We ran r2SCAN meta-GGA on Dy5Co2Ru (I4/mcm, No. 140) and found that its volume is 22 Å³ per atom.
We ran r2SCAN meta-GGA on γ-Ba4Ta2O9 (P6_3/m, No. 176) and found that its volume is 18 Å³ per atom. In experiments on it, the volume is 17.83 Å³/atom (diffraction).
We ran HSE06 hybrid DFT on BaMg2P2 (P-3m1, No. 164) and found that its volume is 25 Å³ per atom.
We ran r²SCAN+rVV10 on Sm2Se2S (Pnma) and found that its volume is 25 Å³ per atom.
We ran r2SCAN meta-GGA on Sc5Cu2 (C2/c) and found that its volume is 21 Å³ per atom.
When MgCd8Zn7Te12Se4 (P1, No. 1) is calculated with HSEsol, the volume is 30 Å³ per atom.
We ran HSE06 hybrid DFT on MgHg2Se3 (Imm2, No. 44) and found that its volume is 28 Å³ per atom.
When YPd2O4 (I4_1/a, No. 88) is calculated with r2SCAN meta-GGA, the volume is 12 Å³ per atom.
When Ho2SiBr2 (R-3m, No. 166) is calculated with r²SCAN+D4, the volume is 28 Å³ per atom.
When Ga3Ge (Fm-3m, No. 225) is calculated with r2SCAN meta-GGA, the volume is 18 Å³ per atom.
When Ta11Al4 (P42/mnm) is calculated with r2SCAN meta-GGA, the volume is 17 Å³ per atom.
We ran r2SCAN meta-GGA on RbGd2Se6 (Immm) and found that its volume is 30 Å³ per atom.
We ran r2SCAN meta-GGA on Li2Si2O5 (LS2) (Ccc2, No. 37) (no spin) and found that its volume is 11 Å³ per atom. In experiments on Li2Si2O5 (Ccc2), the volume is 11.23 Å³/atom (293 K, diffraction).
When NaSrHg (P4/nmm, No. 129) is calculated with r²SCAN+rVV10, the volume is 34 Å³ per atom.
When LiMg6CrO8 (P4/mmm, No. 123) is calculated with HSE06 hybrid DFT, the volume is 9 Å³ per atom.
When Co2InSn (Fm-3m, No. 225) is calculated with r2SCAN meta-GGA, the volume is 15 Å³ per atom.
When Zr6F (P-31m, No. 162) (no spin) is calculated with r2SCAN meta-GGA, the volume is 21 Å³ per atom.
We ran r2SCAN meta-GGA on Zr7Pd16Ga8Bi (Fm-3m, No. 225) and found that its volume is 17 Å³ per atom.
When LaTiO2N (LTON) (I2_12_12_1, No. 24) is calculated with r²SCANh, the volume is 12 Å³ per atom.
We ran r2SCAN meta-GGA on ScMg2Ni (I4/mmm, No. 139) and found that its volume is 19 Å³ per atom.
When BaAl4Se7 (Pc, No. 7) is calculated with DFT (PBEsol), the volume is 26 Å³ per atom. As measured, it has a volume of 25.32 Å³/atom (93 K, diffraction).
We ran r2SCAN meta-GGA on LaRuSi3 (I4mm, No. 107) and found that its volume is 18 Å³ per atom.
We ran r2SCAN meta-GGA on YRhSn (P-62m, No. 189) and found that its volume is 21 Å³ per atom.
When Sm2BiO2 (I4/mmm, No. 139) is calculated with r²SCAN+rVV10, the volume is 21 Å³ per atom.
We ran r²SCANh on Ga24ZrSi5O48 (P2/m, No. 10) and found that its volume is 11 Å³ per atom.
When Nb4VSe8 (P6_3/mmc, No. 194) is calculated with r2SCAN meta-GGA, the volume is 21 Å³ per atom.
We ran r2SCAN meta-GGA on RaV2O6 (Pnma) and found that its volume is 14 Å³ per atom.
We ran rev-vdW-DF2 on Ne63Br (Fm-3m, No. 225) and found that its volume is 23 Å³ per atom.
We ran r²SCANh on AgMg2GaTe4 (I-42m, No. 121) and found that its volume is 32 Å³ per atom.
We ran r²SCAN+rVV10 on double perovskite Ca2AlNbO6 and found that its volume is 11 Å³ per atom.
When LaZrN2 (R-3m, No. 166) is calculated with r²SCAN+rVV10, the volume is 15 Å³ per atom.
We ran r2SCAN meta-GGA on CuMg31O32 (P4/mmm, No. 123) and found that its volume is 9 Å³ per atom.